Computed values

r2SCAN0 predicts that Ca16Zr15WO48 in P-1 has a formation energy of -3.58 eV/atom.
DFT (r2SCAN) predicts that TiPd<sub>5</sub> intermetallic in Cmmm has a density of 10.81 g/cm³, an energy above competing phases of -14 meV/atom, a cohesive energy of 4.69 eV/atom and a states at Fermi level of 0.47 per eV per atom.
the study of doping limits (r2SCAN+rVV10, against HSE06's band edges) gives MgZnTeSe in R3m a n-type doping limit below the conduction-band bottom of 0.28 eV and a p-type doping limit above the valence-band top of -0.37 eV.
DFT (r2SCAN) predicts that the (010) surface of InMoO4 in Cmmm has an ionization potential of 4.99 eV.
DFT (r2SCAN) predicts that ErY3Ti4Si2O18 in P21 (remark: 4f moments left out) has a magnetic moment of 0.00 μB/atom.
the study of doping limits (r2SCAN+rVV10, against HSE06's band edges) gives BiScTe3 in Pnma a p-type doping limit above the valence-band top of -0.21 eV and a n-type doping limit below the conduction-band bottom of 0.11 eV.
DFT (r2SCAN) gives calcium palladium arsenide (CaPdAs) in Pnma a density of 6.22 g/cm³, an energy above competing phases of 13 meV/atom, a cohesive energy of 4.06 eV/atom and a states at Fermi level of 0.47 per eV per atom.
r2SCAN+rVV10 gives the (100) surface plane of titanium tetranitrate in P2<sub>1</sub>/c a surface energy of 0.15 J/m2.
DFT (r2SCAN) gives the (20-1) surface plane of Ag<sub>2</sub>Ga<sub>2</sub>SeS<sub>3</sub> in C2 a surface energy of 0.43 J/m2.
derived from HSE06, and from the study of self-trapping (r2SCAN, with the carrier's self-interaction removed), with any spin-orbit correction gives Ga2GeO5 in Pnma a computed band gap, with any spin-orbit shift, less the depth of the self-trapped hole's level of 1.79 eV.
r2SCAN+rVV10 gives the (101) surface plane of rhodium aluminum bismuth antimonide (RhAl<sub>31</sub>Bi<sub>16</sub>Sb<sub>16</sub>) in C2 a surface energy of 0.82 J/m2.
DFT (r2SCAN) gives the (110) surface of Co3Al2Si in P4/mmm a surface energy of 2.07 J/m2.
DFT (r2SCAN) gives the (20-1) surface plane of gallium zirconium oxide (Ga<sub>4</sub>ZrO<sub>8</sub>) in C2/m a surface energy of 0.80 J/m2.
r2SCAN+rVV10 predicts that CuZnAuSnSe<sub>4</sub> in I-4 has a computed band gap of 0.00 eV.
r2SCAN+rVV10 gives a neutral vacant Se site in PbGe<sub>3</sub>Se<sub>4</sub> in Pm (Se-rich) a formation energy of 2.14 eV.
DFT (PBEsol) gives a neutral Al vacancy in ZrPdAl in Amm2 a change of the net moment by a vacancy of 0.31 μB.
DFT (r2SCAN) gives gadolinium scandium nitride (GdSc<sub>2</sub>N<sub>3</sub>) in P-3m1 a formation energy of -1.97 eV/atom.
DFT (r2SCAN) gives calcium lead oxide (Ca<sub>3</sub>Pb<sub>2</sub>O<sub>7</sub>) in Cmc2<sub>1</sub> a computed band gap of 1.57 eV.
hybrid DFT (HSE06) gives calcium magnesium dioxide in Pmmn a computed band gap of 6.03 eV.
HSE06+D3 gives BaO7Te2Zn in Ama2 a volume of 13.8 Å³/atom. As measured, it has a volume of 14.12 Å³/atom (296 K, diffraction).
hybrid DFT (HSE06) gives Cu2CdGeTeSe3 in Cm a computed least direct gap of 0.79 eV and a computed band gap with spin-orbit coupling of 0.67 eV.
r2SCAN+D4 predicts that Zr5Se8 in Cm has a barrier to sliding of 1.31 meV/Å² and a barrier to sliding, at the harder gap if there are two of 1.31 meV/Å².
DFT (r2SCAN) predicts that the (210) surface of HfGe in Pnma has an adsorption energy of H by r2SCAN of -0.08 eV.
DD-RSH-CAM gives K6Si2O7 in P21/c a computed excess of the least direct gap over the band gap by DD-RSH-CAM of 0.00 eV.